Q: What does PET-MAD-S 1.6+D3(BJ) (machine-learned potential) give for aluminum tantalate (AlTaO4) (space group C2/m, No. 12) (+1.5% biaxial strain parallel to (001), zero out-of-plane strain)?
A: The elastic strain energy is 7.392 meV/atom and the average in-plane stress (tensile positive) is 6.519 GPa.

Task: estimate the DFT (PBE) result for Ge2 Sn1 Te3 (space group I4/mmm, No. 139).
Answer: V/N 29.2 Å^3/atom

Task: estimate the PET-OMat-S (machine-learned potential) result for TiNb2MoCo8 (space group P-4m2) (+2% biaxial strain in the (100) plane).
Answer: V/N 12.7 Å^3/atom

Q: What does DFT (PBEsol) give for ordered Rb0.5K0.5H2N (space group Pm, No. 6) (ε = +1.5% along [100], all other strain components zero)?
A: The CBM effective mass is 0.41 m0.

Experiment gives PbF2 (Fm-3m) a volume of 17.46 Å³/atom (diffraction).
Q: What does MACE-MPA-0 (machine-learned potential) give for beta-lead fluoride?
A: The V/N is 18.1 Å^3/atom.

Task: estimate the MACE-MPA-0 (machine-learned potential) result for Th2 Zn17 (space group R-3m, No. 166).
Answer: bulk modulus 91 GPa

Q: What does PW91 give for CsCl-type NiMn (-3% [111] uniaxial strain)?
A: The total magnetic moment per atom is 2.15 μ_B/atom.

Task: estimate the PBE+U result for F7 O2 Rb3 V2 (space group C2/c, No. 15).
Answer: E_f -3.01 eV atom⁻¹

Task: estimate the DFT (PBEsol) result for As2 Ga3 P1 (space group P3m1, No. 156) (ε = -3% along [1-100], all other strain components zero).
Answer: reciprocal of the direction-averaged inverse hole effective mass 0.154 m0, elastic strain energy 9.345 meV/atom and uniaxial stress (tension positive) -4.489 GPa

Task: estimate the PET-OMat-S (machine-learned potential) result for ordered LiMnP0.25As0.75 (space group P4mm, No. 99).
Answer: G_Hill 36.93 GPa, Hill-averaged Young's modulus 93.26 GPa, Hill-averaged Poisson ratio 0.263, longitudinal sound velocity vl (polycrystalline) 4.900 km s⁻¹, polycrystalline transverse sound velocity 2.780 km s⁻¹ and Debye temperature from elastic constants 376.8 K

Q: What does DFT-LDA give for I6 Ni1 Sn1 (space group R3, No. 146)?
A: The computed energy band gap is 0.24 eV.

Q: What does PET-OMat-S (machine-learned potential) give for Fe1 Mn1 Pt1 (space group Fmm2, No. 42) (-4.5% [001] uniaxial strain)?
A: The V/N is 14.1 Å^3/atom.

Q: What does HSE06@PBE give for Ba1 Bi2 Mg2 (space group P-3m1, No. 164)?
A: The computed minimum direct band gap is 1.194 eV.

Task: estimate the PBE+U result for A-site-ordered perovskite ErMn4Cu3O12.
Answer: V/N 10.2 Å^3/atom

Task: estimate the r²SCAN+rVV10 result for S2 Se2 Ta1 W1 (space group P3m1, No. 156).
Answer: DOS within ~0.2 eV of EF 0.403 states/eV per atom

Task: estimate the optB86b-vdW result for C1 N1 Ta1 Ti1 (space group P3m1, No. 156) (remark: doubtful: it includes the strain energy of another functional's geometry).
Answer: E_f -0.95 eV atom⁻¹

Q: What does DFT (PBEsol) give for B2 Te5 (space group I4/m, No. 87)?
A: The CBM effective mass is 0.33 m0.

Task: estimate the HSEsol result for Al1 In2 N4 Y1 (space group C2, No. 5).
Answer: computed energy band gap 2.19 eV

Measurements on MgF2 (P42/mnm) find a static permittivity of 5.29 (at 300 K, by the two-fluid substitution method, on a polycrystal).
Task: estimate the DFT (PBEsol) result for rutile magnesium fluoride (space group P4_2/mnm, No. 136) (biaxially strained by -3.6% in the (001) plane).
Answer: static εr 5.4

Task: estimate the DFT (PBE) result for RbKMnF4 (space group I4mm) (+1.5% biaxial strain in the (100) plane).
Answer: reciprocal of the direction-averaged inverse hole effective mass 1.242 m0, maximum local spin moment 4.464 μB, elastic strain energy 1.478 meV/atom and average in-plane stress (tensile positive) 1.081 GPa

Q: What does r2SCAN meta-GGA give for Zn2SSe (space group P3m1) (-1.2% biaxial strain in the (0001) plane)?
A: The reciprocal of the direction-averaged inverse hole effective mass is 0.430 m0, the elastic strain energy is 3.034 meV/atom and the average in-plane stress (tensile positive) is -1.877 GPa.

Q: What does PET-OMat-S (machine-learned potential) give for Al2 Cu1 Ru1 (space group Amm2, No. 38) (biaxially strained by -1% in the (001) plane)?
A: The elastic strain energy is 1.799 meV/atom and the average in-plane stress (tensile positive) is -2.132 GPa.

Q: What does DFT (PBEsol) give for ordered LiTa0.5Nb0.5O3 (space group R-3, No. 148) (biaxially strained by +3% in the (0001) plane)?
A: The V/N is 11.0 Å^3/atom.

Q: What does PET-OMat-S (machine-learned potential) give for Hf1 Hg6 Mg1 (space group P-6m2, No. 187)?
A: The V/N is 22.2 Å^3/atom.